Computed values

Formula, Symmetry, System, Theory, Remark, Formation enthalpy [eV/atom], measured
tetragonal zircon BiVO4, I41/amd, -, revPBE+D3, -, -1.87, -
orthorhombic O3TiY, -, -, vdW-DF2, -, -3.56, -
monoclinic GeP4Rb4S12, "C2/c, #15", -, vdW-DF3-opt2, -, -0.71, -
rock-salt strontium sulphide, "Fm-3m, #225", -, BLYP, -, -2.29, formation enthalpy -453 kJ/mol
rhombohedral boron suboxide (B6O), "R-3m, #166", -, vdW-DF-cx, -, -0.72, -
rhombohedral chromic sulfate (Cr2(SO4)3), "R-3, #148", -, RPBE, -, -1.32, formation enthalpy -695.7 kcal/mol (298 K)
tetragonal manganese distannide (MnSn2), "I4/mcm, #140", -, vdW-DF3-opt2, -, 0.01, "formation enthalpy -27.4 kJ/mol (tetragonal, 298 K)"
orthorhombic lutetium monosilicide (LuSi), "Cmcm, #63", -, r2SCAN+D4, -, -0.87, -
rock-salt lithium chloride, -, -, HSE06 hybrid DFT, -, -1.95, formation enthalpy -408.6 kJ/mol (298 K)
tetragonal GeLi2O5Ti, "P4/nmm, #129", -, r2SCAN+D4, -, -2.57, -
CuAl2-type iron digermanide, -, -, HSEsol, -, 0.04, -
trigonal rubidium hexafluorozirconate (Rb2ZrF6), "P-3m1, #164", -, BLYP, -, -3.52, -
cubic tetraiodosilane (SiI4), "Pa-3, #205", -, BEEF-vdW, -, -0.38, formation enthalpy -189.5 kJ/mol (298 K)
cubic rubidium calcium fluoride, -, -, PBE+D3, -, -3.52, -
tetragonal Hf3Si2, "P4/mbm, #127", -, r2SCAN+D4, -, -0.85, -
orthorhombic potassium sulphate (K2SO4), "Pnma, #62", -, optB86b-vdW, -, -2.01, "formation enthalpy -1438 kJ/mol, or -2.129 eV per atom"
KAg2PS4, I-42m, -, vdW-DF-cx, -, -0.49, -
cadmium thiogallate (CdGa2S4), -, -, PBE0, -, -0.83, -
monoclinic erbium(III) chloride (ErCl3), "C2/m, #12", -, revPBE, it relaxed far from the starting structure, -2.29, formation enthalpy -998.7 kJ/mol (298 K)
tetragonal Cr5Si3, "I4/mcm, #140", -, r2SCAN meta-GGA, -, -0.19, "formation enthalpy -64 kcal/mol, or -0.347 eV/atom (298 K)"
monoclinic sodium trihydrogen selenite (NaH3Se2O6), "P2_1/c, #14", -, r2SCAN meta-GGA, -, -1.08, "formation enthalpy -1316.6 kJ/mol, or -1.1372 eV/atom (single crystal, 298.15 K, solution/reaction calorimetry)"
tetragonal Ge2Hf3, "P4/mbm, #127", -, "PET-MAD (a learned potential that was trained on r2SCAN), at its own relaxed structure and not DFT's", -, -0.75, -
orthorhombic Au3Tm, "Pmmn, #59", -, revPBE+D3, -, -0.73, -
alunite (Al3H6KO14S2), -, -, vdW-DF2, -, -1.92, formation enthalpy -5169.7 kJ/mol (298.15 K)
antifluorite diberyllium boride, -, -, vdW-DF3-opt2, -, 0.02, formation enthalpy -16.7 kcal/mol (298 K)
orthorhombic bismuth zinc oxyborate (Bi2ZnB2O7), "Pba2, #32", -, DFT (PBE), -, -1.78, -
FeB-type lanthanum monosilicide, -, -, rev-vdW-DF2, -, -0.75, "formation enthalpy -130 kJ/mol, or -0.65 eV/atom (298 K)"
monoclinic WO2, P21/c, -, SCAN, -, -2.04, formation enthalpy -589.5 kJ/mol (298.15 K)
tetragonal copper(II) metaarsenite (CuAs2O4), "P4_2/mbc, #135", -, SCAN, -, -1.16, -
orthorhombic barium magnesium fluoride (BaMgF4), "Cmc2_1, #36", -, r2SCAN meta-GGA, -, -4.02, -
orthorhombic Al2Fe3Si4, "Cmcm, #63", -, PBE0, -, -0.04, -
B2 AgSc, -, on the r2SCAN structure, RPA, -, -0.24, formation enthalpy -52.5 kJ/mol